DFT results

[PBE] (110)-oriented chromium niobate surface [I41md, tetragonal], slab thickness = 7.0 Å: calculated band gap = 0.78 eV; vs expt.: bulk CrNbO4 (alloy, P42/mnm): band gap 2.39 eV (UV-vis diffuse reflectance)
[MACE-MPA-0+D3(BJ) (machine-learned potential)] ordered SnS1.5Se0.5 [Cm, monoclinic], nanosheet, 2-layer stack: energy of cleavage = 0.37 J m⁻²
[PET-OMat-S (machine-learned potential)] (100)-oriented gallium antimonide surface [I-4m2, tetragonal], slab thickness = 8.2 Å: surface energy = 0.29 J m⁻²
[LDA] (110)-oriented WAs surface [I41md, tetragonal], slab thickness = 3.5 Å: D(E) averaged from about 0.2 eV below to about 0.2 eV above E_F = 1.131 states/eV per atom
[PET-MAD-S 1.6 (machine-learned potential)] HfRhSi [P-62m, hexagonal]: E_f = -1.11 eV/atom
[PBE+D3(BJ)] BiSbSTe2 [R3m], sheet, 3 layers (remark: doubtful): E_vac − E_CBM = 4.02 eV
[r2SCAN] Ti2AlN MAX phase: D(E) averaged from about 0.4 eV below to about 0.4 eV above E_F = 0.433 states/eV per atom
[r2SCAN+rVV10] ordered Ge0.25Si0.75 [P3m1, trigonal], neutral vacant Si site (VSi) (site 7 of 9), 48-atom supercell, Si-rich conditions (remark: doubtful: it includes the strain energy of another functional's geometry): E_f = 3.41 eV
[rev-vdW-DF2] ordered MoSe0.75Te1.25 [P3m1, trigonal], Sb substituting for Mo (SbMo) (site 1 of 4), site fraction 1/12: a-axis length = 3.502 Å, cell length c = 27.15 Å, ⟨d⟩ from the doped site to its 6 NNs = 2.874 Å, per-atom volume change ΔV/V_0 = 2.393 %
[PBEsol+D3] CaPbF4 [P21/m], (010) surface, 7.5 Å film: E_vac − E_CBM = 1.83 eV
[r2SCAN+rVV10] PdGe, (001) film, about 10 Å thick: D(E) averaged from about 0.2 eV below to about 0.2 eV above E_F = 0.496 states/eV per atom
[PBE] (100)-oriented In2GaP3 surface [Imm2, orthorhombic], slab thickness = 8.1 Å: ionization energy = 5.33 eV
[MACE-MPA-0 (machine-learned potential)] K2PdO2 [Immm], (010) surface, 10.5 Å film: surface energy = 0.40 J m⁻²
[optB88-vdW] (001)-oriented Zn2Al3 surface [Immm, orthorhombic], slab thickness = 14.1 Å: D(E) averaged from about 0.2 eV below to about 0.2 eV above E_F = 0.343 states/eV per atom
[PBE] tantalum [Im-3m, cubic]: D(E) averaged from about 0.4 eV below to about 0.4 eV above E_F = 1.319 states/eV per atom
[PBE+D3(BJ)] BiNbC2 [R3m, rhombohedral]: a-axis length = 3.463 Å, cell length c = 21.19 Å, D_calc = 7.376 g/cm³, ⟨d_NN⟩ = 2.121 Å, avg. interlayer spacing = 7.064 Å
[EAM (force field)] Fe6CoPtPd2Ni2 [Cm, monoclinic]: volume = 12.2 Å^3/atom
[PBE] (11-20)-oriented HfSiC2 surface [P3m1, trigonal], slab thickness = 5.0 Å (remark: doubtful: it includes the strain energy of another functional's geometry): surface energy = 1.89 J m⁻²
[optB88-vdW] niobium disulfide [P63/mmc, hexagonal] (remark: doubtful): D(E) averaged from about 0.4 eV below to about 0.4 eV above E_F = 0.686 states/eV per atom
[r2SCAN] MoGeSi [Cmcm, orthorhombic] (remark: doubtful: it includes the strain energy of another functional's geometry): E_f = -0.26 eV/atom
[PBE] Ta2ReRu [Fm-3m, cubic]: D(E) averaged from about 0.2 eV below to about 0.2 eV above E_F = 0.669 states/eV per atom, mean Fermi velocity ⟨v_F⟩ = 4.481 10⁵ m/s
[optB88-vdW] HfZrTaS6 [Cm, monoclinic], nanosheet, 1-layer-thick film: E_vac − E_F = 5.48 eV
[LDA] (11-20)-oriented ScAlSb2 surface [R3m, rhombohedral], slab thickness = 8.9 Å (remark: doubtful: the cells may differ in a second way, such as a distortion that only some of them made, so their differences needn't come from the stated change): E_vac − E_CBM = 4.90 eV
[PBE+D3(BJ)] NbWSSe3 [Pm, monoclinic], Cl substituting for Se (ClSe) (site 1 of 6), 8.33% Cl substitution: a-axis length = 5.740 Å, b-axis lattice constant = 3.304 Å, cell length c = 12.46 Å, ⟨d⟩ from the doped site to its 3 NNs = 2.501 Å, per-atom volume change ΔV/V_0 = -0.668 %